Simulation summary

PBE+D3(BJ) predicts that Ga4Te3Se in P3m1, trigonal (+1.5% equibiaxial strain in (0001)) has a volume of 29.2 Å³ per atom. SevenNet-l3i5 (machine-learned potential) predicts that SrCaRu2O6 in I-42m, tetragonal (+1% equibiaxial strain in (001)) has a volume of 12.3 Å³ per atom. MACE-MPA-0 (machine-learned potential) gives Sb4P3Cl3 in Cm, monoclinic a volume of 32.0 Å³ per atom. GGA-PBE predicts that PbCaO2 in P-6m2, hexagonal has a volume of 16.1 Å³ per atom. GGA-PBE predicts that TiV2Co9 in R3m has a volume of 11.0 Å³ per atom. PET-OMat-S (machine-learned potential) predicts that Nb3MoN4 in Pmm2 (+3% uniaxial strain along [010]) has a volume of 11.0 Å³ per atom. GGA-PBE gives AgCuNiSn in Pmm2 (-3% uniaxial strain along [001]) a volume of 15.5 Å³ per atom. GGA-PBEsol gives anatase-type tin(IV) oxide a volume of 13.8 Å³ per atom. In the lab, SnO2 (P42/mnm) shows a volume of 11.97 Å³/atom (diffraction). DFT-LDA predicts that ScBN2 in P-62m, hexagonal has a volume of 10.1 Å³ per atom. MACE-MPA-0 (machine-learned potential) predicts that Sn2PbSi5 in Cmm2, orthorhombic has a volume of 26.1 Å³ per atom. GGA-PBE gives V2HF in P-4m2 a volume of 10.4 Å³ per atom. SevenNet-l3i5 (machine-learned potential) predicts that CoAl2Ni in Cm, monoclinic has a volume of 12.2 Å³ per atom. SevenNet-0 (machine-learned potential) predicts that ZrCoAs in P4/nmm, tetragonal has a volume of 17.5 Å³ per atom. Stillinger-Weber (force field) gives Cd4Zn2S3Se3 in P3m1, trigonal a volume of 24.5 Å³ per atom. GGA-PBEsol predicts that Co2Ni3Si10 in Immm, orthorhombic has a volume of 12.7 Å³ per atom. GGA-PBE predicts that GeSnO3 in Pm-3m, cubic has a volume of 13.3 Å³ per atom.